According to PBEsol, a film, in (110) orientation, of Ir5CoAl4 (about 8 Å thick, with Cu for the outermost Co) has a computed band gap of 0.00 eV. At the r2SCAN level, the (010) surface of NiV2S4 (space group C2/m) (6.3 Å film) shows a mean distance to the nearest neighbour of 2.218 Å, a distance between the film's outermost nuclei of 5.315 Å and a shortest distance between two atoms of 2.148 Å. At the r2SCAN level, a sheet of OsTlOCl4 (space group C2/m) (2 layers) shows a density of states within about 0.2 eV of the Fermi level of 0.444 states/eV per atom. At the PBEsol level, Pd5Au (space group Cmmm) (remark: without LO-TO splitting) shows a highest zone-center phonon of 215 cm-1. According to PBEsol, Al_Ni in ZrNiSi (space group P4/nmm) (1 in 8) has a substitution energy of 0.55 eV. According to r2SCAN, Cu2Al3 (space group P-3m1) has a lattice constant a of 4.100 Å, a lattice constant c of 4.992 Å, a density of 4.753 g/cm³, a mean distance to the nearest neighbour of 2.457 Å and a shortest distance between two atoms of 2.447 Å. In the lab, it shows a = 4.106, c = 5.094 Å (powder). According to r2SCAN, Be substituting for Pd in PdTe2 (space group P-3m1) (1 in 9) has a density of states within about 0.4 eV of the Fermi level of 0.438 states/eV per atom. According to r2SCAN, an atomically thin sheet of Pt2SSe3 has an ionization potential of 6.12 eV. At the PBEsol level, Al_Ge in Ge2SiN4 (space group I-42d) (12.5% Al) shows a net spin moment of the cell of 1 μB and a largest spin moment on one atom of 0.060 μB. According to HSE06, V_Hf^× (13-fold site) in Hf6IrSb2 (space group P31m) (27-atom cell, from the pure elements) (remark: doubtful: it includes the strain energy of another functional's geometry) has a formation energy of 2.75 eV. At the BEEF-vdW level, the (100) surface of V5Al (space group Cmmm) (6.4 Å film) (remark: doubtful: it includes the strain energy of another functional's geometry) shows a surface energy of 2.50 J/m2. According to HSE12, the (11-20) surface of La2ZnVO6 (space group R-3) (11.1 Å film) (remark: doubtful: the result may have an error that comes from the set-up or the analysis) has a largest spin moment on one atom of 0.828 μB. At the DD-r2SCANH level, Zn5In2S8 (space group I-4m2) shows a computed widest gap near the Fermi level of 3.136 eV and a computed gap between filled and empty levels of 3.136 eV. In experiments on Zn5In2S8 (hexagonal), the band gap is 2.84 eV. According to GAM, V_Mg^× (site 1 of 2) in Mg3Pb4Se7 (space group C2/m) (42-atom cell, from the pure elements) (remark: doubtful: it includes the strain energy of another functional's geometry) has a formation energy of 1.81 eV. At the r2SCAN level, Ta2MoAlN2 (space group P4/nmm) shows a density of states within about 0.4 eV of the Fermi level of 0.293 states/eV per atom. According to r2SCAN, the (11-20) surface of Hf2GaN (space group R-3m) (4.8 Å film) has a density of states within about 0.2 eV of the Fermi level of 0.513 states/eV per atom.